formula; symmetry; system; method; remark; result; observed
cadmoselite (cadmium selenide); -; under uniaxial strain of +3% in the [0001] direction, other dimensions fixed; HSE06@PBE; -; calculated band gap Eg 1.30 eV; unstrained CdSe (hexagonal, P63mc): band gap 1.75 eV
NaAsSSe; R3m, No. 160; at the lattice parameters of NaSbSSe; PBE; without LO-TO splitting; highest-frequency Γ mode without LO–TO splitting 217 1/cm; -
ordered In0.25Ga0.75Te; P3m1, No. 156; -; r2SCAN+rVV10; -; calculated minimum vertical band gap 0.739 eV; -
Si5CGe4; R3m, No. 160; -; PBEsol; -; V/N 19.0 Å3/atom; -
IrTe2; Pnnm; -; PBEsol; -; electronic DOS in a window of about ±0.2 eV centered on the Fermi energy 0.811 states/eV per atom; -
ZnMg5O6; Cm, No. 8; -; HSE06@PBE; -; calculated minimum vertical band gap 4.651 eV; -
WNbO5; I4mm, No. 107; P = 4 GPa; PBE; -; electronic DOS in a window of about ±0.2 eV centered on the Fermi energy 0.273 states/eV per atom; -
ordered Si0.5Sn0.5; Imm2, No. 44; -; GFN1-xTB (tight binding); -; "G_Hill 17.98 GPa; E_Hill 49.06 GPa; Poisson's ratio νH in the Hill approximation 0.364; empirical Vickers hardness estimate 2.714 GPa; aggregate compressional wave velocity VP 4.452 km s⁻¹; transverse wave speed cT in a polycrystalline solid 2.056 km s⁻¹"; -
MoCrN2; Pmm2, No. 25; -1.5% equibiaxial strain in (001); PBE; -; "electronic DOS in a window of about ±0.2 eV centered on the Fermi energy 0.629 states/eV per atom; ⟨vF⟩ 3.428 10⁵ m/s; total energy per atom referenced to zero strain 10.65 meV per atom; average in-plane stress (tensile positive) -12.48 GPa"; -
ordered Cd0.25Mg0.75O; Cm, No. 8; applied [010]–[001] shear of +3.6%; PBE; -; "total energy per atom referenced to zero strain 1.970 meV per atom; σ_shear 1.313 GPa"; -
wurtzite zinc selenide; -; P = 2 GPa; PBEsol; -; V/N 21.7 Å3/atom; ZnSe (P63mc) at ambient pressure: volume 22.39 Å³/atom (diffraction)
Ga5CoHf; P4/mmm, No. 123; -0.5% equibiaxial strain in (001); MACE-MPA-0 (machine-learned potential); -; V/N 15.9 Å3/atom; -
γ-Y2Si2O7; P21/c; -; MACE-MPA-0 (machine-learned potential); -; E_form -3.39 eV/atom; -
Au2CrF6; P42/mnm; -; r2SCAN; -; largest single-site spin moment (m_max) 2.850 μB; -
half-Heusler CoZrSb; -; -; PBE; -; me* 1.75 m_e; -
Mn2Sb2Te5; P-3m1, No. 164; uniaxial strain ∥ [11-20]: +0.75%; PBE+D3(BJ); -; V/N 27.6 Å3/atom; -
CdSnO3; C2/m; +2% biaxial strain in the (010) plane, other dimensions held; LDA; -; calculated minimum vertical band gap 0.297 eV; unstrained CdSnO3 (Pnma): band gap 3.0 eV (powder)
Bi2Ag3Rb3; P-6m2, No. 187; -; PET-OMAD-S (machine-learned potential); -; min. optical phonon freq. at Γ (imag. as negative) -63.94 1/cm; -
Ni2Pt2SiGe3; Pm, No. 6; -1% equibiaxial strain in (001); PBEsol; -; "electronic DOS in a window of about ±0.2 eV centered on the Fermi energy 0.358 states/eV per atom; total energy per atom referenced to zero strain 2.224 meV per atom; average in-plane stress (tensile positive) -2.416 GPa"; -
SnGe7; Cm; +2% biaxial strain in the (001) plane; PBEsol; -; "lattice parameter along the a axis 13.83 angstrom; unit-cell edge length b 4.169 angstrom; c 7.020 angstrom; ρ 5.239 g cm⁻³; mean nearest-neighbor separation 2.495 angstrom; shortest Sn–X distance (X in the first shell) 2.605 angstrom"; -
Ni5Fe; P-3m1, No. 164; uniaxial strain ∥ [0001]: +1.2%; PBE; -; V/N 11.1 Å3/atom; -
GeSSe; -; isolated sheet; HSE06; doubtful; electron affinity 5.72 eV; -
SnHfMg4O8; P2/m, No. 10; -; SevenNet-l3i5 (machine-learned potential); -; V/N 11.6 Å3/atom; -
cubic K3Bi; Fm-3m; -; GW (G0W0@PBE); -; calculated minimum vertical band gap 0.744 eV; -
Pb3Mg; Pm-3m, No. 221; -; PET-OMat-S (machine-learned potential); -; V/N 29.7 Å3/atom; -
In8Co2AuAg; P422, No. 89; -; PET-OMat-S (machine-learned potential); -; E_form 0.01 eV/atom; -
Bi3InTl2; P-3m1, No. 164; -; PBEsol; -; E_form 0.04 eV/atom; -
Re2Ag; Fmmm; -; PET-OMAD-S (machine-learned potential); without LO-TO splitting; highest-frequency Γ mode without LO–TO splitting 206 1/cm; -
A-type lanthanum oxide; -; +3% equibiaxial strain in (0001); PBEsol; -; "min. optical phonon freq. at Γ (imag. as negative) 103.5 1/cm; one-third of the trace of the high-frequency dielectric tensor 4.926; n∞ (orientational average) 2.220; ne − no 0.012"; unstrained La2O3 (P-3m1): electronic permittivity 4 (refractive index squared), refractive index 1.89 (at 2000 nm)
C; Fd-3m; -; GW (G0W0@PBE); -; calculated band gap Eg 5.47 eV; band gap 5.45 eV (diamond, undoped)
AlGaF6; R-3; +2.25% biaxial strain in the (0001) plane; PBE; -; "total energy per atom referenced to zero strain 0.903 meV per atom; average in-plane stress (tensile positive) 1.194 GPa"; -
indium(I) bromide; Cmcm, No. 63; P = 4.5 GPa; r2SCAN; -; V/N 27.8 Å3/atom; InBr (Cmcm) at ambient pressure: volume 32.67 Å³/atom (diffraction)